Computed values

[EAM (force field)] FeCo3Pt [P21/m]: Hill-averaged shear modulus G_H = 47.48 GPa, isotropic Young's modulus in the Voigt–Reuss–Hill (VRH) scheme = 130.8 GPa, VRH Poisson's ratio = 0.377, polycrystalline P-wave velocity = 4.457 km s⁻¹, transverse sound velocity v_t of the polycrystalline aggregate = 1.979 km s⁻¹, Debye temperature (elastic) = 292.8 K
[PET-OMAD-S (machine-learned potential)] Ba2Ag4InGe3 [P-4m2], with the lattice vectors of Ba2Ag4InSn3: Hill-averaged shear modulus G_H = 16.35 GPa, isotropic Young's modulus in the Voigt–Reuss–Hill (VRH) scheme = 42.29 GPa, stiffness matrix element C11 = 57.19 GPa, stiffness matrix element C12 = 13.12 GPa, stiffness matrix element C13 = 28.87 GPa, stiffness matrix element C33 = 53.57 GPa
[DFT (r2SCAN)] BaFePdP2 [F222], on the lattice of BaFeNiP2 (remark: doubtful: the cells may be in different spin or electronic states, so their differences needn't come from the stated change): Hill-averaged shear modulus G_H = 49.46 GPa, isotropic Young's modulus in the Voigt–Reuss–Hill (VRH) scheme = 126.5 GPa
[PET-OMat-S (machine-learned potential)] NaAcFeH6 [P3m1]: Hill-averaged shear modulus G_H = 26.63 GPa, isotropic Young's modulus in the Voigt–Reuss–Hill (VRH) scheme = 67.32 GPa, stiffness matrix element C11 = 120.8 GPa, stiffness matrix element C12 = 33.80 GPa, stiffness matrix element C13 = 7.38 GPa, stiffness matrix element C33 = 97.07 GPa
[DFT (PBEsol)] Cs2NiBrCl5 [I4mm]: Hill-averaged shear modulus G_H = 6.39 GPa, isotropic Young's modulus in the Voigt–Reuss–Hill (VRH) scheme = 16.25 GPa, stiffness matrix element C11 = 22.60 GPa, stiffness matrix element C12 = 6.08 GPa, stiffness matrix element C13 = 8.39 GPa
[PET-OMAD-S (machine-learned potential)] LaZnAl2Ge [I4mm]: Hill-averaged shear modulus G_H = 24.68 GPa, isotropic Young's modulus in the Voigt–Reuss–Hill (VRH) scheme = 66.44 GPa, stiffness matrix element C11 = 98.55 GPa, stiffness matrix element C12 = 70.24 GPa, stiffness matrix element C13 = 50.10 GPa, stiffness matrix element C33 = 110.3 GPa
[MACE-MPA-0 (machine-learned potential)] In3Se2S2 [C2/m]: Hill-averaged shear modulus G_H = 10.68 GPa, isotropic Young's modulus in the Voigt–Reuss–Hill (VRH) scheme = 29.46 GPa, VRH Poisson's ratio = 0.378, polycrystalline P-wave velocity = 3.254 km s⁻¹, transverse sound velocity v_t of the polycrystalline aggregate = 1.439 km s⁻¹, Debye temperature (elastic) = 163.1 K
[PET-OMat-S+D3(BJ) (machine-learned potential)] ordered Ga2CS0.5Se0.5 [I-4]: Hill-averaged shear modulus G_H = 64.36 GPa, isotropic Young's modulus in the Voigt–Reuss–Hill (VRH) scheme = 159.4 GPa, stiffness matrix element C11 = 164.0 GPa, stiffness matrix element C12 = 65.05 GPa, stiffness matrix element C13 = 74.58 GPa, stiffness matrix element C33 = 158.6 GPa
[PET-MAD-S 1.6 (machine-learned potential)] CaPt2AlSi [P4/nmm]: Hill-averaged shear modulus G_H = 27.14 GPa, isotropic Young's modulus in the Voigt–Reuss–Hill (VRH) scheme = 75.18 GPa, stiffness matrix element C11 = 150.6 GPa, stiffness matrix element C12 = 62.22 GPa, stiffness matrix element C13 = 105.3 GPa, stiffness matrix element C33 = 158.7 GPa
[DFT (PBEsol)] Sr2BiSbO6 [C2/m]: Hill-averaged shear modulus G_H = 46.80 GPa, isotropic Young's modulus in the Voigt–Reuss–Hill (VRH) scheme = 125.5 GPa, VRH Poisson's ratio = 0.341, polycrystalline P-wave velocity = 5.345 km s⁻¹, transverse sound velocity v_t of the polycrystalline aggregate = 2.626 km s⁻¹
[PET-OMat-S (machine-learned potential)] ordered InP0.5As0.25Sb0.25 [Pmm2]: Hill-averaged shear modulus G_H = 25.65 GPa, isotropic Young's modulus in the Voigt–Reuss–Hill (VRH) scheme = 65.36 GPa, VRH Poisson's ratio = 0.274, H_V (empirical estimate) = 3.874 GPa, polycrystalline P-wave velocity = 4.045 km s⁻¹, transverse sound velocity v_t of the polycrystalline aggregate = 2.257 km s⁻¹
[MACE-MPA-0 (machine-learned potential)] UAu2B2C [I4/mmm]: Hill-averaged shear modulus G_H = 43.66 GPa, isotropic Young's modulus in the Voigt–Reuss–Hill (VRH) scheme = 120.5 GPa, highest zone-center phonon frequency of the computed cell = 1404 cm⁻¹, VRH Poisson's ratio = 0.380
[PET-MAD-S 1.6 (machine-learned potential)] InGa4AlN6 [Pmm2]: Hill-averaged shear modulus G_H = 100.8 GPa, isotropic Young's modulus in the Voigt–Reuss–Hill (VRH) scheme = 255.9 GPa, VRH Poisson's ratio = 0.269, H_V (empirical estimate) = 15.23 GPa, polycrystalline P-wave velocity = 7.348 km s⁻¹, transverse sound velocity v_t of the polycrystalline aggregate = 4.133 km s⁻¹
[MACE-MPA-0 (machine-learned potential)] Zn6MnO8 [Fm-3m]: Hill-averaged shear modulus G_H = 52.83 GPa, isotropic Young's modulus in the Voigt–Reuss–Hill (VRH) scheme = 142.9 GPa, stiffness matrix element C11 = 209.6 GPa, stiffness matrix element C12 = 137.3 GPa, stiffness matrix element C44 = 68.10 GPa, VRH Poisson's ratio = 0.352
[MACE-MPA-0 (machine-learned potential)] SnO2 [C2/m]: Hill-averaged shear modulus G_H = 54.67 GPa, isotropic Young's modulus in the Voigt–Reuss–Hill (VRH) scheme = 143.5 GPa, VRH Poisson's ratio = 0.312, polycrystalline P-wave velocity = 5.640 km s⁻¹, transverse sound velocity v_t of the polycrystalline aggregate = 2.949 km s⁻¹, Debye temperature (elastic) = 414.9 K; vs observed: SnO2 (P42/mnm): shear modulus 101.7 GPa, Young's modulus 233 GPa, Poisson's ratio 0.29 (single crystal, Voigt-Reuss-Hill average of ultrasonic elastic constants); SnO2 (rutile, P42/mnm): longitudinal speed of sound 7.14 km/s (polycrystal), transverse speed of sound 3.84 km/s, Debye temperature 563 K
[hybrid DFT (HSE06)] NaCrS2 [P-3m1], with the lattice vectors of NaRhS2: Hill-averaged shear modulus G_H = 44.48 GPa, isotropic Young's modulus in the Voigt–Reuss–Hill (VRH) scheme = 110.2 GPa, stiffness matrix element C11 = 145.4 GPa, stiffness matrix element C12 = 42.14 GPa, stiffness matrix element C13 = 34.34 GPa, stiffness matrix element C33 = 123.8 GPa